Calculated properties

Calculations on O₄SiSn (Cmmm, orthorhombic) with DFT (PBE) yield a theoretical minimum direct band gap of 2.148 eV.
Calculations on Au₂In₂O₃S₃ (C2, monoclinic) (-1% (100) biaxial strain) with PW91 yield a theoretical minimum direct band gap of 1.026 eV.
With DFT (PBEsol), we obtain for Mg₂OS (P4/mmm, tetragonal) (-1% (001) biaxial strain) a theoretical minimum direct band gap of 3.180 eV.
In the lab, CdLi2S4Si (orthorhombic, Pmn21) shows a band gap of 3.76 eV. Calculations on CdLi₂S₄Si (I4̄, tetragonal) with DFT (PBE) yield a theoretical minimum direct band gap of 3.278 eV.
Calculations on ZrGeO4 (Cmmm) with HSE03 yield a theoretical minimum direct band gap of 2.670 eV.
In the lab, unstrained InLiSe2 (Pna21) shows a band gap of 2.85 eV. With HSE06@PBE, we obtain for beta-NaFeO2-type InLiSe₂ (-1% (010) biaxial strain) a theoretical minimum direct band gap of 2.565 eV.
Calculations on 3C-CGe (+2% (001) biaxial strain) with HSE06@PBE yield a theoretical minimum direct band gap of 4.123 eV.
Calculations on MgLa2TiO6 (R-3) with DFT (r2SCAN) yield a theoretical minimum direct band gap of 3.876 eV.
Calculations on Al2AsP (P3m1) with GW (G0W0 from PBE) yield a theoretical minimum direct band gap of 2.774 eV.
In experiments on CdS (P63mc), the band gap is 2.4 eV (greenockite). Calculations on wurtzite CdS (P63mc) with hybrid DFT (HSE06) yield a theoretical minimum direct band gap of 1.956 eV.
In the lab, Ga0.75Al0.25As (alloy, F-43m) shows a band gap of 1.81 eV (film, 300 K, direct, reflectivity). Calculations on famatinite-type AlAs₄Ga₃ with rev-vdW-DF2 yield a theoretical minimum direct band gap of 0.430 eV.
Calculations on O₆Pb₂TiZr (I4mm, tetragonal) (+2% (001) biaxial strain) with SCAN yield a theoretical minimum direct band gap of 2.803 eV.
Calculations on AlAsO₃ (R3m, rhombohedral) (under 1.5 GPa pressure) with HSE06@PBE yield a theoretical minimum direct band gap of 5.739 eV.
With PBE0@PBE, we obtain for GeO₃Sn (C2/m, monoclinic) (-0.75% (001) biaxial strain) a theoretical minimum direct band gap of 2.257 eV.
Calculations on AgLiTe (F4̄3m, cubic) with GW (G0W0 from PBE) yield a theoretical minimum direct band gap of 1.437 eV.
Calculations on C₂K₂Pt (P3̄m1, trigonal) (+3% uniaxial deformation along [112̄0], cell otherwise fixed) with GLLB-SC yield a theoretical minimum direct band gap of 2.403 eV.
Experiment gives unstrained BaTiO3 (tetragonal, P4mm) a smallest direct gap of 3.13 eV (single crystal, 298 K, from k^2 extrapolation, optical absorption edge). Calculations on BaTiO3 (Amm2) (-2.4% uniaxial strain along [100]) with hybrid DFT (HSE06) yield a theoretical minimum direct band gap of 4.729 eV.
With HSE06@PBE, we obtain for Li2TaNbO6 (R3) (+2.25% biaxial strain in the (10-10) plane, other dimensions held) a theoretical minimum direct band gap of 6.052 eV.
Calculations on O₄SiZr (I4₁/amd, tetragonal) (uniaxial strain ε = -1.5% along [110]) with PBE0@PBE yield a theoretical minimum direct band gap of 7.825 eV.
With hybrid DFT (HSE06), we obtain for Al₄SSe₃ (P3m1, trigonal) (+1% uniaxial deformation along [112̄0], cell otherwise fixed) a theoretical minimum direct band gap of 2.986 eV.
Calculations on Ag₃O₄P (C2/c, monoclinic) (+2% (010) biaxial strain) with HSE06@PBE yield a theoretical minimum direct band gap of 2.089 eV.
When O2Si (P42/mnm) is measured, the optical gap is 8.75 eV (single crystal, 290 K, optical absorption threshold). Calculations on O₂Si (Pna2₁, orthorhombic) with DFT (PBEsol) yield a theoretical minimum direct band gap of 5.628 eV.
With HSE06@PBE, we obtain for Zr3Si3N8 (R3) (-4.5% biaxial strain in the (0001) plane, other dimensions held) a theoretical minimum direct band gap of 4.174 eV.
Calculations on SSe₃Sn₂ (P2/m, monoclinic) (+1.2% (001) biaxial strain) with PBE+D3(BJ) (remark: doubtful) yield a theoretical minimum direct band gap of 0.687 eV.